Simulation summary

## KTaS3 in #161
DFT-PBE results
atomic volume: 23.5 Å^3/atom

## LuIn3 in #221
vdW-DF-cx results
atomic volume: 23.5 Å^3/atom
experimental value: volume = 23.59 Å³/atom (diffraction)

## CsRbHfI6 in #216
DFT-PBEsol results
atomic volume: 42.1 Å^3/atom

## ordered In0.5Al0.5As0.5Sb0.5 in #156
optB88-vdW results
atomic volume: 30.0 Å^3/atom

## Ag2TaAsO6 in #148
DFT-r2SCAN results
atomic volume: 10.9 Å^3/atom

## Mo2Rh3 in #164, pressurized to 15 GPa
CHGNet 0.3.0 (machine-learned potential) results
atomic volume: 14.2 Å^3/atom

## AuAlGa in #216
DFT (LDA) results
atomic volume: 17.8 Å^3/atom

## TiSi2TaC4 in P3m1, +1.5% uniaxial strain along [0001]
DFT-PBE results
atomic volume: 12.3 Å^3/atom